crystal; space group; case; measured; theory; remark; volume [Å³ per atom]
Cu2Co7Ni; P3m1, #156; P = 20 GPa; -; EAM (force field); -; 10
Fe2Ni; Cmcm, #63; -; -; LDA; -; 10
NiAu; R-3m, #166; -; -; PBEsol; -; 14
Y2Pd5Si2; P4/mmm; -; -; r2SCAN; -; 17
VCuSn2; P4/mmm; -; -; optB88-vdW; "not the ground state; doubtful"; 18
C8H10N2O3; Cc; -; volume 10.17 Å³/atom (223 K, diffraction); PET-OMat-S+D3(BJ) (machine-learned potential); doubtful: it relaxed to a cell whose proportions differ from the given one's by over 8%; 10
BaAlBr6; Fm-3m; -; -; PBEsol; -; 44
Ba5As3; P6_3/mcm, #193; -; -; PBEsol; -; 36
C14H10; P2_1, #4; -; volume 10.09 Å³/atom (diffraction); rVV10; -; 9
Au3Cd; I4/mmm, #139; -1% uniaxial strain parallel to [110]; unstrained Au3Cd (P4/mmm): volume 17.46 Å³/atom (diffraction); r2SCAN; -; 18
Ti5RuFe4; P4/mmm, #123; +2.4% uniaxial strain parallel to [110]; -; SevenNet-0 (machine-learned potential); -; 13
Ru3RhNiAl5; P4mm, #99; -; -; HSE06; -; 13
LaMgPO; R-3m, #166; -; -; PBEsol; -; 19
cubic GeTe; Fm-3m; at 2 GPa; GeTe (Fm-3m) at ambient pressure: volume 27.27 Å³/atom (diffraction); r2SCAN; -; 26
NbAu; P4/mmm, #123; -1% biaxial strain parallel to (001); -; r2SCAN; -; 17
Co2AgAl; P4/mmm; -; -; HSE06; doubtful: it relaxed to a cell whose proportions differ from the given one's by over 8%; 14